[MACE-MPA-0 (machine-learned potential)] orthorhombic Hf3PbZr4 in Pmm2: bulk modulus = 101 GPa
[PBE] orthorhombic ordered In0.5Ga0.5Se in I222, -1% biaxial strain in the (001) plane: d_max from In to its first coordination shell = 3.418 angstrom, strain perpendicular to the (001) plane = 0.822 %
[PBEsol] trigonal ordered Ga0.5Al0.5P in P3m1, at 6 GPa (remark: without LO-TO splitting): ω_max(Γ) = 478 cm⁻¹
[PBEsol] tetragonal zirconium germanate in I-4m2, at 8 GPa (remark: without LO-TO splitting): ω_max(Γ) = 765 cm⁻¹; vs lab value: ZrGeO4 (I41/a) at ambient pressure: highest zone-centre phonon = 802 cm⁻¹ (powder, Raman spectroscopy)
[MACE-MPA-0 (machine-learned potential)] rhombohedral CoRh in R-3m, -2% biaxial strain in the (11-20) plane: volume per atom = 12.6 Å3/atom
[HSE06@PBE] trigonal ordered In0.25Ga0.75S in P3m1, -1.5% uniaxial strain along [1-100]: calculated min. direct gap = 2.145 eV
[PBEsol] ordered W0.5Mo0.5SSe, 2D form, +0.8% biaxial strain in its plane: calculated min. direct gap = 1.528 eV
[PBE] tetragonal O9Pb3Ti2Zr in P4mm, +0.75% biaxial strain in the (001) plane: electron effective mass = 0.95 mₑ
[BLYP] tetragonal Ag2AlLi in P4/mmm, +0.5% biaxial strain in the (001) plane: volume per atom = 17.1 Å3/atom; vs lab value: unstrained Ag2AlLi (Fm-3m): volume = 15.74 Å³/atom (diffraction)
[PBEsol] orthorhombic AuNaO in Cmme: ρ = 7.066 g/cm^3, nearest-neighbor distance averaged over all atoms = 2.061 angstrom, cell parameter a = 6.903 angstrom, lattice parameter b = 7.534 angstrom, length of lattice vector c = 4.264 angstrom, average distance from the Na site to its 2 nearest neighbors = 2.202 angstrom
[PBE] anosovite-type tantalum(V) nitride, +1.6% biaxial strain in the (001) plane: cell parameter a = 3.969 angstrom, lattice parameter b = 10.48 angstrom, length of lattice vector c = 10.23 angstrom, ρ = 9.573 g/cm^3, nearest-neighbor distance averaged over all atoms = 2.029 angstrom, shortest N–neighbor distance in the first coordination shell = 1.977 angstrom; vs lab value: Ta3N5 (Cmcm): a = 3.893, b = 10.264, c = 10.264 Å (diffraction, on the paper's own axes); unstrained Ta3N5 (Cmcm): density = 9.85 g/cm³
[r2SCAN] orthorhombic BaO6PbTi2 in Amm2: enthalpy of formation = -3.01 eV per atom
[PBE] hexagonal Mn4NiTb in P-62m: cell parameter a = 9.051 angstrom, length of lattice vector c = 4.021 angstrom
[MACE-MPA-0 (machine-learned potential)] BaAgAs in P63/mmc: bulk modulus = 42 GPa
[PBE] YInN2 in R-3m (remark: without LO-TO splitting): ω_max(Γ) = 555 cm⁻¹
[PBE+SOC] Pb2CGe in R3m: mean density of states in a window of roughly ±0.2 eV centred on E_F = 0.251 states/eV per atom, average electron speed at the Fermi level = 4.996 10⁵ m/s
[r2SCAN+D3(BJ)] monoclinic MgO6Sn5 in Cm, at 3 GPa: cell parameter a = 10.40 angstrom, lattice parameter b = 5.317 angstrom, length of lattice vector c = 6.980 angstrom, ρ = 6.236 g/cm^3, nearest-neighbor distance averaged over all atoms = 2.098 angstrom, shortest O–neighbor distance in the first coordination shell = 1.983 angstrom
[r2SCAN+rVV10] tetragonal CaO4Sn2Zn in P4mm: harmonic mean of the directional hole effective masses = 0.926 mₑ
[GW (G0W0 from PBE)] matlockite (ClFPb) in P4/nmm, -4.5% uniaxial strain along [001]: calculated min. direct gap = 4.846 eV; vs lab value: unstrained ClFPb (P4/nmm): band gap = 5.2 eV (single crystal, reflection spectroscopy)
[PBEsol+D3(BJ)] rhombohedral magnesium germanium nitride in R3m, at 10 GPa: volume per atom = 11.2 Å3/atom
[r2SCAN] cubic GaN4Y3 in P-43m: shear modulus (VRH average) = 33.72 GPa, VRH Young's modulus = 92.89 GPa, C11 = 151.0 GPa, C12 = 114.0 GPa, C44 = 50.42 GPa
[PBE+D3(BJ)] AlSb in F-43m, -1% uniaxial strain along [111] (remark: doubtful: the k-points may have missed a band edge, or a crossing of bands): electron effective mass = 0.34 mₑ; vs lab value: unstrained AlSb (F-43m): electron mass = 0.3 m_e (optical)
[MACE-MPA-0 (machine-learned potential)] orthorhombic MgPb2SSe2 in Immm: bulk modulus = 48 GPa
[PBE] ScLuIn2O6 in I-42m: electron effective mass = 0.37 mₑ
[PET-OMat-S (machine-learned potential)] orthorhombic CoFe3Ni5Pt3 in Pmm2, +3% biaxial strain in the (001) plane, other dimensions held: elastic strain energy = 26.73 meV per atom, average in-plane stress (tensile positive) = 10.89 GPa
[SevenNet-l3i5 (machine-learned potential)] monoclinic CoGe4NiPt2 in Pm: frequency of the lowest Γ-point optical mode (negative values denote imaginary frequencies) = 64.57 cm⁻¹
[PBEsol+D3(BJ)] monoclinic ordered CuIn0.5Ga0.5O2 in P2/m: calculated VBM–CBM gap = 0.69 eV
[PBEsol] cubic Fe4GeMgO8 in F-43m, no spin: cell parameter a = 8.110 angstrom, ρ = 5.583 g/cm^3, nearest-neighbor distance averaged over all atoms = 1.909 angstrom
[PET-OMat-S (machine-learned potential)] orthorhombic B4Co2Mo in Immm: volume per atom = 8.2 Å3/atom; vs lab value: volume = 8.34 Å³/atom (diffraction)
[PET-MAD-S 1.6 (machine-learned potential)] trigonal C4HfNbSi2 in P3m1, -1.5% uniaxial strain along [0001]: volume per atom = 12.7 Å3/atom
[SevenNet-0 (machine-learned potential)] orthorhombic CCo2SW2 in Pmn2_1, +2% uniaxial strain along [010]: elastic strain energy = 2.202 meV per atom, stress along the uniaxial loading direction (positive for tension) = 2.986 GPa
[r2SCAN] tetragonal Br4CsCuRb in I-4m2: net spin moment = 0.14 μB per atom